Q: What does WC give for SrCaTi4O10 (space group P1) (remark: doubtful: it includes the strain energy of another functional's geometry)?
A: The formation energy is -3.3 eV per atom.

Q: What does DFT-PBEsol give for orthorhombic Ag2HfSe3 (space group Cmc21, #36)?
A: The formation energy is -0.5 eV per atom.

Task: estimate the PBEsol+D3 result for monoclinic silane (space group C2/c, #15) (at 8 GPa) (remark: doubtful: it relaxed to a cell whose proportions differ from the given one's by over 8%).
Answer: volume 7 Å³ per atom

Task: estimate the DFT (LDA) result for trigonal cesium hexafluoromanganate(IV) (space group P-3m1, #164) (-1% biaxial strain in the (0001) plane).
Answer: largest spin moment on one atom 2.630 μB, energy relative to the unstrained cell 1.005 meV/atom and mean in-plane stress, positive in tension -0.713 GPa

Q: What does MACE-MPA-0 (machine-learned potential) give for TaV2Si6 (space group C222) (remark: without LO-TO splitting)?
A: The highest zone-center phonon is 409 cm⁻¹.

Task: estimate the r²SCAN+D3(BJ) result for triclinic C18H10Cl2O2S2 (space group P-1, #2) (+0.75% uniaxial strain along [100]).
Answer: volume 11 Å³ per atom
As measured, unstrained C18H10Cl2O2S2 (P-1) has a volume of 11.20 Å³/atom (130 K, diffraction).

Q: What does PET-OMat-S+D3(BJ) (machine-learned potential) give for Cs2TlAlCl6 (space group Fm-3m)?
A: The volume is 31 Å³ per atom.

Task: estimate the rev-vdW-DF2 result for trigonal sodium hexafluoroiridate(IV) (space group P-31m, #162).
Answer: volume 13 Å³ per atom